Computed values

At the PBE level, the neutral Li interstitial in AuAsO4 in #15 (pure-element reservoirs, 36-atom supercell) shows a formation energy E_f of -2.42 eV.

At the r2SCAN level, a two-dimensional (2D) nanosheet of WSeTe in #186 (3 ML) (remark: doubtful) shows a CBM depth below vacuum of 5.28 eV.

At the PBEsol level, a neutral Hg antisite on the Li site in LiHg3 in #194 (in the mercury-rich limit, using a cell of 24 atoms) shows a formation energy E_f of 0.24 eV.

At the PBEsol level, a (010) slab of nickel diantimonide (NiSb2) in #58 (12.6-Å-thick slab) shows a WF of 4.54 eV.

At the PBE+D3(BJ) level, Bi4Te3 in #12 shows a mean atomic volume of 33.9 Å³ per atom. Measurements on Bi4Te3 (R-3m) find a volume of 34.22 Å³/atom (diffraction).

According to PBEsol, a neutral Sn-on-Nb antisite in A15 Nb3Sn in Pm-3n (32-atom cell) has an average outward relaxation of the first-neighbor shell around the defect of 0.051 Å and a max. displacement of host atoms of 0.104 Å.

According to MACE-MPA-0 (machine-learned potential), TiMoN2 in P-3m1 has an elastic constant C44 of 136.7 GPa.

At the r2SCAN level, a (010) slab of niobium pentoxide (Nb2O5) in #59 (6.4-Å-thick slab) shows a γ_surf of 0.82 J/m2.